{"formula": "CeIrSi2", "sg": "Cmcm, No. 63", "xc": "DFT (r2SCAN)", "energy of formation [eV per atom]": -1.00}
{"formula": "La4NiN4", "sg": "I4/mmm, No. 139", "xc": "DFT (r2SCAN)", "energy of formation [eV per atom]": -1.37}
{"formula": "SrO", "sg": "P63/mmc", "observed": "SrO (NaCl type, Fm-3m): formation enthalpy = -592 kJ/mol (298 K)", "xc": "r²SCAN+rVV10", "energy of formation [eV per atom]": -2.96}
{"formula": "CsH", "sg": "Cmcm, No. 63", "observed": "CsH (Fm-3m): formation enthalpy = -12 kcal/mol (298 K)", "xc": "DFT (r2SCAN)", "energy of formation [eV per atom]": -0.23}
{"formula": "Tl4BaCl6", "sg": "P4/mmm", "xc": "r²SCAN+rVV10", "energy of formation [eV per atom]": -1.68}
{"formula": "LiClO4", "sg": "Pnma, No. 62", "observed": "formation enthalpy = -382.2 kJ/mol (298 K)", "xc": "DFT (r2SCAN)", "energy of formation [eV per atom]": -0.65}
{"formula": "TlICl2", "sg": "R-3m", "xc": "r²SCAN+rVV10", "energy of formation [eV per atom]": -0.74}
{"formula": "Nd2CBr2", "sg": "P-3m1, No. 164", "xc": "r²SCAN+rVV10", "energy of formation [eV per atom]": -1.41}
{"formula": "Bi", "sg": "Fm-3m", "xc": "DFT (r2SCAN)", "energy of formation [eV per atom]": 0.31}
{"formula": "KLi3I4", "sg": "I-42m, No. 121", "xc": "DFT (r2SCAN)", "energy of formation [eV per atom]": -1.42}
{"formula": "RbAgF3", "sg": "I4/mcm, No. 140", "xc": "DFT (r2SCAN)", "energy of formation [eV per atom]": -2.07}
{"formula": "KSnBr2F", "sg": "Imm2, No. 44", "xc": "r²SCAN+rVV10", "energy of formation [eV per atom]": -1.76}
{"formula": "Y2CI2", "sg": "R-3m, No. 166", "xc": "r²SCAN+rVV10", "energy of formation [eV per atom]": -1.21}
{"formula": "La3Ga5SiO14", "sg": "P3, No. 143", "xc": "DFT (r2SCAN)", "energy of formation [eV per atom]": -2.81}
{"formula": "GeO2", "sg": "I-4m2, No. 119", "observed": "GeO2 (P3121): formation enthalpy = -550 kJ/mol (298 K, thermochemical tables)", "xc": "r²SCAN+rVV10", "energy of formation [eV per atom]": -1.75}
{"formula": "Cd2SBr2", "sg": "I-4m2, No. 119", "xc": "HSE06+D3", "energy of formation [eV per atom]": -0.85}
{"formula": "Nb2Pt", "sg": "Cmmm, No. 65", "xc": "DFT (r2SCAN)", "energy of formation [eV per atom]": -0.53}
{"formula": "LuRhC2", "sg": "Amm2, No. 38", "xc": "r²SCAN+rVV10", "energy of formation [eV per atom]": -0.40}
{"formula": "NaPb6Sn", "sg": "Fm-3m", "xc": "r²SCAN+rVV10", "energy of formation [eV per atom]": -0.05}
{"formula": "Be2(BO3)(OH)·H2O", "sg": "P1, No. 1", "xc": "r²SCAN+rVV10", "energy of formation [eV per atom]": -2.16}
{"formula": "YbBe2Si2", "sg": "C2/m, No. 12", "xc": "DFT (r2SCAN)", "energy of formation [eV per atom]": -0.36}
{"formula": "BaMgSi", "sg": "P4/nmm, No. 129", "xc": "r²SCAN+rVV10", "energy of formation [eV per atom]": -0.49}
{"formula": "Ru3IrAs12", "sg": "R-3, No. 148", "xc": "DFT (r2SCAN)", "energy of formation [eV per atom]": -0.29}
{"formula": "CsCd5Tl4", "sg": "P6mm, No. 183", "xc": "DFT (LDA)", "energy of formation [eV per atom]": 0.00}